{"compound": "stibnite Sb2S3", "method": "PET-OMat-S+D3(BJ) (machine-learned potential)", "atomic volume [A^3/atom]": 23.4, "lab value": "volume = 24.37 Å³/atom (diffraction)"}
{"compound": "C4Te6", "space_group": "No. 14", "system": "P = 2 GPa", "method": "r2SCAN+D3(BJ)", "atomic volume [A^3/atom]": 24.3}
{"compound": "Sr2BiI", "space_group": "No. 166", "method": "rev-vdW-DF2", "atomic volume [A^3/atom]": 41.1}
{"compound": "Ir4Cu", "space_group": "No. 87", "method": "r2SCAN", "atomic volume [A^3/atom]": 13.8}
{"compound": "Fe6GaGe", "space_group": "No. 123", "system": "+1.5% biaxial strain parallel to (001)", "method": "PBEsol", "atomic volume [A^3/atom]": 11.7}
{"compound": "AgCuAu3Sn3", "space_group": "P3m1", "system": "-1.5% biaxial strain in the (10-10) plane", "method": "PET-OMat-S (machine-learned potential)", "atomic volume [A^3/atom]": 21.8}
{"compound": "Sr3Ru2O7", "space_group": "I4/mmm", "system": "-0.8% biaxial strain in the (001) plane", "method": "r2SCAN", "atomic volume [A^3/atom]": 13.0, "lab value": "unstrained Sr3Ru2O7 (I4/mmm): volume = 12.96 Å³/atom (diffraction)"}
{"compound": "Mg3WPd12", "space_group": "No. 123", "system": "P = 6 GPa", "method": "r2SCAN", "atomic volume [A^3/atom]": 14.6}
{"compound": "TiMo2Si3Ge3", "space_group": "No. 5", "system": "under uniaxial strain of +2.4% in the [010] direction", "method": "r2SCAN", "atomic volume [A^3/atom]": 14.6}
{"compound": "CsHI2", "space_group": "No. 140", "system": "under uniaxial strain of -1% in the [100] direction", "method": "SevenNet-0 (machine-learned potential)", "atomic volume [A^3/atom]": 45.9}
{"compound": "SbNSe", "space_group": "No. 14", "system": "+1% biaxial strain parallel to (001)", "method": "rev-vdW-DF2", "atomic volume [A^3/atom]": 31.4}
{"compound": "Ca2LaTaO6", "space_group": "No. 148", "method": "HSE06", "atomic volume [A^3/atom]": 14.4}
{"compound": "Au2AgSn", "space_group": "P4/mmm", "method": "vdW-DF-cx", "atomic volume [A^3/atom]": 19.1}
{"compound": "KBi2NbO6", "space_group": "No. 12", "method": "PBEsol", "atomic volume [A^3/atom]": 15.3}
{"compound": "Sr4AuZn3", "space_group": "No. 25", "method": "r2SCAN+rVV10", "atomic volume [A^3/atom]": 30.2}
{"compound": "C2N2Te2Se", "space_group": "No. 62", "system": "P = 1 GPa", "method": "r2SCAN+D3(BJ)", "atomic volume [A^3/atom]": 22.9}